| Crystal | Symmetry | Case | Functional | Remark | Result | expt. |
|---|---|---|---|---|---|---|
| As3AuCa2Cu4 | P-4m2, No. 115 | (001) in-plane biaxial strain of -1.2% | v2-sregTM | - | density of states within about 0.2 eV of the Fermi energy 0.296 states/eV per atom | - |
| AuIn2 | Fm-3m, No. 225 | strained +5.4% in shear between [001] and [110] | HISS | doubtful: the k-mesh, or the interpolation on it, may be too coarse | density of states within about 0.2 eV of the Fermi energy 0.288 states/eV per atom; average v_F 13.57 10⁵ m/s | - |
| AlB2-type CrB2 | P6/mmm | - | r2SCAN+SOC | - | density of states within about 0.2 eV of the Fermi energy 0.394 states/eV per atom; largest on-site spin moment 2.168 μB; magnitude of the largest atomic orbital magnetic moment 0.010 μB | ordered moment 0.5 μB (hexagonal C32 (AlB2-type), single crystal, for Cr, neutron scattering) |
| GeHfTa | P4/nmm, No. 129 | P = 2.5 GPa | DFT (LDA) | - | density of states within about 0.2 eV of the Fermi energy 0.352 states/eV per atom | - |
| CoMnPtV | Pmmm, No. 47 | - | DFT (LDA) | - | density of states within about 0.2 eV of the Fermi energy 0.652 states/eV per atom; average v_F 3.933 10⁵ m/s; degree of spin polarisation around E_F -8.64 %; modulus of rigidity (Hill average) 170.0 GPa; isotropic Young's modulus in the Voigt–Reuss–Hill (VRH) scheme 422.4 GPa; largest on-site spin moment 1.579 μB | - |
| MnPSr | P4/nmm, No. 129 | P = 4.5 GPa | PBEsol+SOC | - | density of states within about 0.2 eV of the Fermi energy 0.605 states/eV per atom; largest on-site spin moment 1.553 μB; magnitude of the largest atomic orbital magnetic moment 0.021 μB | - |
| La2YBiSb | Pmc21 | - | DFT (r2SCAN) | - | density of states within about 0.2 eV of the Fermi energy 1.007 states/eV per atom | - |
| AuW2 | I4/mmm, No. 139 | - | DFT (r2SCAN) | - | density of states within about 0.2 eV of the Fermi energy 0.632 states/eV per atom; average v_F 5.388 10⁵ m/s | - |
| GeIn4S3 | I4/mmm, No. 139 | P = 1 GPa | DFT (PBEsol) | - | density of states within about 0.2 eV of the Fermi energy 0.258 states/eV per atom | - |
| Br2Cl4CsIrRb | I-4m2, No. 119 | (001)-plane biaxial strain: +3.6%, cell clamped out of plane | AM05 | doubtful: the average over energy may be far from the value at the Fermi level itself, and can even change the other way | density of states within about 0.2 eV of the Fermi energy 0.868 states/eV per atom | - |
| CrHf2N4Ti | Pmm2, No. 25 | - | DFT (PBEsol) | - | density of states within about 0.2 eV of the Fermi energy 0.387 states/eV per atom; degree of spin polarisation around E_F 2.26 %; largest on-site spin moment 2.099 μB | - |
| AuSe2Sr | C2/m, No. 12 | - | DFT (LDA) | doubtful: the cells may differ in a second way, such as a distortion that only some of them made, so their differences needn't come from the stated change | density of states within about 0.2 eV of the Fermi energy 0.759 states/eV per atom; average v_F 3.025 10⁵ m/s | - |
| FeIrZn6 | Pmm2, No. 25 | - | optPBE-vdW | not the ground state | density of states within about 0.2 eV of the Fermi energy 0.564 states/eV per atom; degree of spin polarisation around E_F -40.24 %; largest on-site spin moment 2.123 μB | - |
| Mo3Ru4Zn | R-3m | - | DFT (r2SCAN) | - | density of states within about 0.2 eV of the Fermi energy 1.022 states/eV per atom | - |
| Ni2Si3V | R3m, No. 160 | - | BEEF-vdW | - | density of states within about 0.2 eV of the Fermi energy 0.591 states/eV per atom | - |
| ordered Sn0.6Si0.4 | R-3m, No. 166 | (0001) in-plane biaxial strain of +2% | SCAN | - | density of states within about 0.2 eV of the Fermi energy 0.033 states/eV per atom | - |
| Cu4MoPt5 | P4/mmm, No. 123 | (001) in-plane biaxial strain of -2% | DFT (PBEsol) | - | density of states within about 0.2 eV of the Fermi energy 0.766 states/eV per atom; strain-induced change in total energy 9.525 meV atom⁻¹; half-trace of the in-plane stress tensor (compression negative) -5.719 GPa | - |
| NbPtS2Se2 | Pm, No. 6 | P = 3 GPa | rev-vdW-DF2 | - | density of states within about 0.2 eV of the Fermi energy 0.466 states/eV per atom | - |
| FeIrNb4Ta2 | Pm, No. 6 | - | DFT (r2SCAN) | - | density of states within about 0.2 eV of the Fermi energy 0.571 states/eV per atom | - |
| ZrTi2MoZn2 | Cmmm | -3% uniaxial strain along [001] | r2SCAN+SOC | - | density of states within about 0.2 eV of the Fermi energy 0.844 states/eV per atom; strain-induced change in total energy 4.860 meV atom⁻¹; applied uniaxial stress (σ > 0 for tension) -3.155 GPa | - |
| O3Pu2 | P-3m1, No. 164 | - | DFT (r2SCAN) | doubtful | density of states within about 0.2 eV of the Fermi energy 0.842 states/eV per atom; degree of spin polarisation around E_F 100 % | - |
| Co5Fe | Cmmm, No. 65 | in the Cu5Fe lattice | hybrid DFT (HSE06) | doubtful: the cell isn't fully relaxed | density of states within about 0.2 eV of the Fermi energy 0.357 states/eV per atom; degree of spin polarisation around E_F -35.58 %; largest on-site spin moment 3.493 μB | - |
| NiAs-type PtSn | P63/mmc | - | DFT (PBEsol) | - | density of states within about 0.2 eV of the Fermi energy 0.366 states/eV per atom; average v_F 9.678 10⁵ m/s | - |
| Cu2GeSe3TeZn | Cm, No. 8 | in the Cu2ZnSnSe3Te lattice | DFT (r2SCAN) | - | density of states within about 0.2 eV of the Fermi energy 0.062 states/eV per atom | - |